Computed values

| Crystal | Symmetry | System | experiment | Method | Volume [Å³/atom] |
|---|---|---|---|---|---|
| Be2Ni4Ta | P4_2/mnm | - | - | r²SCAN | 10.6 |
| Cs3F6N | P-1 | - | - | r²SCAN | 22.9 |
| BeMg3S4 | P-43m | - | - | HSE | 20.4 |
| sodium tetraselenophosphate | P-42_1c | - | - | r²SCAN | 24.5 |
| CsRbZrF6 | P63mc | - | - | r²SCAN | 19.3 |
| barium diselenide | C2/c | - | volume = 33.10 Å³/atom (diffraction) | r²SCAN | 33.8 |
| BaCoS2 | P2_1/m | - | BaCoS2 (Cmme): volume = 23.35 Å³/atom (295 K, diffraction) | r2SCAN+rVV10 | 22.7 |
| Li7Sc2Zn3 | P4/mmm | - | - | GGA-PBE | 18.7 |
| Fe2Ni3Si | R-3m | - | - | r²SCAN | 11.5 |
| Cs2BaSrI6 | P21/c | - | - | r2SCAN+rVV10 | 50.3 |
| NaInSn | P3112 | no spin | - | r²SCAN | 28.2 |
| Br9Rb3W2 | R3m | - | - | r2SCAN+rVV10 | 30.7 |
| F6NaScTl2 | Fm-3m | - | - | r2SCAN0 | 15.7 |
| H2MnO7P2 | P1 | - | - | r2SCAN+U | 10.9 |
| NO3Cl | P21 | - | - | rev-vdW-DF2 | 16.7 |
| Cr2Fe3NiPt2 | Pm | - | - | r²SCAN | 13.0 |